Computed values

* MgCd3ZnTe5 (space group #8), ε_biax = +2% in the (001) plane, all other strains zero: DFT-r2SCAN hole effective mass (harmonic mean over directions) 0.268 m_0, total energy per atom referenced to zero strain 6.829 meV per atom, mean in-plane stress (negative in compression) 1.697 GPa
* ZrSi3O8 (space group P3): DFT-HSE06 calculated direct gap E_g,dir 6.755 eV
* Si2CGe (space group #8), under biaxial strain of -1.5% in the (001) plane: rVV10 d_max from Si to its first coordination shell 2.507 Å, perpendicular strain ε_⊥ along the (001) normal 3.692 %
* Pb2SSe (space group Pmm2): PBEsol0 calculated direct gap E_g,dir 1.481 eV; vs experimental value: PbS0.5Se0.5 (alloy, Fm-3m): band gap = 0.33 eV (300 K)
* lime (CaO): DFT-r2SCAN volumetric mass density 3.349 g/cm³, average distance from each atom to its closest neighbor 2.405 Å, cell length a 4.809 Å, average of the 6 shortest interatomic distances from the O site 2.405 Å; vs experimental value: density = 3.32 g/cm³ (theoretical density), a = 4.8 Å (cF8)
* ZnNi3O4 (space group #166), ε_biax = +2% in the (0001) plane, all other strains zero: rigid-ion Morse (force field) total energy per atom referenced to zero strain 9.987 meV per atom, mean in-plane stress (negative in compression) 8.309 GPa
* Li3Au (space group #225): PET-OMat-S (machine-learned potential) (remark: without LO-TO splitting) highest phonon wavenumber at q = 0 (without LO–TO splitting) 363 1/cm
* Ni2Ga2N (space group P4/mmm): DFT-PBE (remark: doubtful: it includes the strain energy of another functional's geometry) formation enthalpy 0.35 eV/atom